[DFT-PBEsol] Br3Cl3Cs2Pb2 [Pmmm]: volume per atom = 38.0 Å3/atom
[rev-vdW-DF2] Ag2BiIPb [P3m1]: modulus of rigidity (Hill average) = 5.40 GPa, isotropic Young's modulus in the Voigt–Reuss–Hill (VRH) scheme = 15.31 GPa, stiffness matrix element C11 = 43.12 GPa, stiffness matrix element C12 = 27.51 GPa, stiffness matrix element C13 = 26.03 GPa, stiffness matrix element C33 = 39.75 GPa
[DFT (LDA)] ordered MoS1.5Te0.5 [Imm2], +1.6% [100] uniaxial strain: calculated electronic band gap = 0.38 eV
[PET-OMAD-S (machine-learned potential)] half-Heusler AuLuSn, -1.6% [001] uniaxial strain: volume per atom = 23.5 Å3/atom; vs experiment: unstrained AuLuSn (F-43m): volume = 23.58 Å³/atom (diffraction)
[DFT-PBE] Al3As5Ga3Sb [P3m1]: volume per atom = 24.7 Å3/atom
[PBE+D3(BJ)] Sb [Pm-3m] (remark: doubtful): density of states within about 0.2 eV of the Fermi energy = 0.476 states/eV per atom
[DFT-PBEsol] NaO2Sc [I4_1/amd], 3 GPa: lattice parameter a = 4.361 Å, c = 9.238 Å, calculated density = 3.778 g/cm^3, average nearest-neighbor distance = 2.105 Å, shortest O nearest-neighbour distance = 2.076 Å, longest O–neighbour distance in the first coordination sphere = 2.193 Å
[LDA (VWN)] SnMoSe4 [P-6m2], +2.25% biaxial strain in the (0001) plane, other dimensions held: density of states within about 0.2 eV of the Fermi energy = 0.310 states/eV per atom
[DFT-PBEsol] B2 HfRu [Pm-3m] (remark: doubtful): incompressibility = 217 GPa
[PET-MAD-S 1.6+D3(BJ) (machine-learned potential)] SSeSi [P3m1]: E_f = -0.54 eV atom⁻¹
[DFT-PBE] AgBrClHg [P3m1]: density of states within about 0.2 eV of the Fermi energy = 0.856 states/eV per atom, mean Fermi velocity ⟨vF⟩ = 1.566 10⁵ m/s
[GFN1-xTB (tight binding)] ordered Ge0.125Si0.875 [Amm2] (remark: without LO-TO splitting): highest phonon wavenumber at q = 0 (without LO–TO splitting) = 442 cm⁻¹
[r2SCAN+rVV10] Th2MnN3 [C2/m]: magnetization M = 0.00 μB per atom
[DFT-r2SCAN] AgCZr2 [P6_3/mmc]: E_f = -0.54 eV atom⁻¹
[MACE-MPA-0 (machine-learned potential)] Ag4CaSb2 [R-3m]: lowest zone-center optical phonon frequency (negative if imaginary) = 41.79 cm⁻¹
[DFT-PBEsol] NiPd4PtSi3 [Pm]: volume per atom = 13.6 Å3/atom
[DFT-PBEsol] Sr2TiRuO6 [P4/mmm], +0.8% biaxial strain in the (001) plane (remark: doubtful): magnetization M = 0.05 μB per atom
[DFT-r2SCAN] Al5N4As [I-4] (remark: without LO-TO splitting): highest phonon wavenumber at q = 0 (without LO–TO splitting) = 674 cm⁻¹
[r2SCAN+rVV10] orthorhombic lanthanum scandate (remark: doubtful: it includes the strain energy of another functional's geometry): energy difference ΔE with respect to the I4/mcm phase = -51.26 meV per atom
[optB88-vdW] wurtzite magnesium telluride: lowest zone-center optical phonon frequency (negative if imaginary) = 50.33 cm⁻¹
[DFT-r2SCAN] O4PV [Cmmm] (remark: not the ground state; doubtful): volume per atom = 8.7 Å3/atom; vs experiment: O4PV (Cmcm): volume = 10.65 Å³/atom (diffraction)
[DFT-PBEsol] CuNb [Pm-3m]: mean Fermi velocity ⟨vF⟩ = 4.165 10⁵ m/s
[PBEsol0] ordered Al0.8In0.2N [R-3m]: calculated smallest valence-to-conduction band gap at the same k-point = 5.311 eV; vs experiment: Al0.8In0.2N (alloy, P63mc): band gap = 4.24 eV (film, along c, 300 K, spectroscopic ellipsometry)
[GLLB-SC] N8Si5Zr [F-43m]: CBM effective mass = 0.55 m_e